Simulation summary

Formula & Symmetry & measured & Functional & Energy of formation [eV/atom] \\
\hline
rhombohedral UHSeS & R3m, no. 160 & - & r2SCAN+rVV10 & -1.12 \\
tetragonal Pd$_{5}$ScLaSi$_{2}$ & P4/mmm, no. 123 & - & r²SCAN & -0.84 \\
monoclinic Zn$_{11}$PtSc & C2/m, no. 12 & - & r²SCAN & -0.27 \\
trigonal AlGaPd$_{4}$Sc$_{2}$ & P$\bar{3}$m1, no. 164 & - & r²SCAN & -0.89 \\
orthorhombic nickel(III) phosphate & Cmcm, no. 63 & - & r2SCAN+U & -1.80 \\
hexagonal bismuth tellurobromide & P6$_{3}$mc, no. 186 & BiTeBr (P3m1): formation enthalpy = -127.2 kJ/mol (298 K, from decomposition vapour pressure data) & r2SCAN+rVV10 & -0.55 \\
beta2-UNa$_{2}$F$_{6}$ & - & - & r2SCAN+U & -3.60 \\
monoclinic ZnCuSr & C2/m, no. 12 & - & r²SCAN & -0.14 \\
hexagonal V$_{4}$C$_{2}$AsS & P$\bar{6}$m2, no. 187 & - & r²SCAN & -0.73 \\
tetragonal Cu$_{2}$LuLiF$_{8}$ & I422, no. 97 & - & r²SCAN & -2.89 \\
trigonal BiLa$_{3}$Se$_{2}$ & P$\bar{3}$m1, no. 164 & - & r2SCAN+rVV10 & -1.93 \\
tetragonal Sc$_{2}$O$_{2}$Se & I4/mmm, no. 139 & - & r²SCAN & -3.16 \\
monoclinic NiAgP$_{4}$O$_{12}$ & C2/c, no. 15 & - & r2SCAN+U & -2.06 \\
monoclinic RuFeLaSrO$_{6}$ & Pc, no. 7 & - & r2SCAN+U & -2.49 \\
monoclinic Ga$_{8}$Ag$_{2}$Mg & C2/m, no. 12 & - & r²SCAN & 0.07 \\
monoclinic RhLiS$_{4}$ & P2$_{1}$/c, no. 14 & - & r²SCAN & -0.70 \\
monoclinic AgYYbS$_{3}$ & C2/m, no. 12 & - & r²SCAN & -1.81 \\
monoclinic Mn$_{2}$MgPbCl$_{8}$ & P2/m, no. 10 & - & r2SCAN+U+rVV10 & -1.65 \\
tetragonal Bi$_{2}$RhMg$_{2}$ & I4$_{1}$/amd, no. 141 & - & r2SCAN+rVV10 & -0.20 \\
rhombohedral InAuAg$_{2}$Ca$_{4}$ & R$\bar{3}$m, no. 166 & - & r²SCAN & -0.50 \\
hexagonal Ti$_{6}$SiBi$_{2}$ & P$\bar{6}$2m, no. 189 & - & r²SCAN & -0.42 \\
RbLiBrCl & Cmcm & - & r2SCAN+rVV10 & -2.05 \\
tetragonal TaFr$_{2}$I$_{6}$ & I4/mmm, no. 139 & - & r2SCAN+rVV10 & -1.11 \\
monoclinic GaPbAg$_{2}$F$_{8}$ & P2/m, no. 10 & - & r²SCAN & -2.11 \\
Ru2InSi & P4/mmm & - & r²SCAN & -0.35 \\
orthorhombic RhCo$_{2}$Mn$_{3}$As$_{3}$ & Amm2, no. 38 & - & r²SCAN & -0.36 \\
NbPdPt2 & Pmmn & - & r²SCAN & -0.68 \\
hexagonal Nb$_{4}$PdSe$_{8}$ & P6$_{3}$/mmc, no. 194 & - & r²SCAN & -0.94 \\
Mg7Ag5In & Imm2 & - & r²SCAN & -0.12 \\
monoclinic Al$_{5}$Mg$_{2}$ & C2/c, no. 15 & - & r²SCAN & 0.05 \\
Sc6Ir5In & Immm & - & r²SCAN & -0.98 \\
orthorhombic In$_{6}$Ag$_{6}$La & Immm, no. 71 & - & r²SCAN & -0.25 \\